Crystal & Symmetry & System & Theory & Remark & Calculated E_gap [eV] & measured \\
\hline
orthorhombic Ge₄SSe₃ & Pmm2 & at 6 gigapascals & B3PW91 & doubtful: the run may have ended in a false, metastable or unconverged electronic or spin state & 0.0 & GeS0.25Se0.75 (alloy, Pnma): band gap = 1.27 eV (nanostructure, diffuse reflectance) \\
MgO & Pm-3n & - & HSE06@PBE & - & 4.5 & MgO (Fm-3m): band gap = 7.8 eV \\
α-PtO2 & P-3m1 & +1.2% biaxial strain in the (0001) plane & GW (G0W0@PBE) & - & 2.4 & PtO2 (P-3m1): band gap = 1.8 eV (nanostructure, quoted from Jin et al.) \\
orthorhombic LiLaCdP₂ & Pmmm & - & PBEsol & - & 0.0 & - \\
SnSi3C4 & P-43m & +1.6% uniaxial strain along [111], other dimensions held & HSE06@PBE & - & 2.4 & - \\
trigonal LiCuB₂C₂ & P3̄m1 & - & HSEsol & - & 1.4 & - \\
orthorhombic Zr₂TiNbN₄ & Pmmm & - & LDA & - & 0.0 & - \\
monoclinic KBiZr₂O₆ & C2/m & - & HSE06@PBE & - & 4.1 & - \\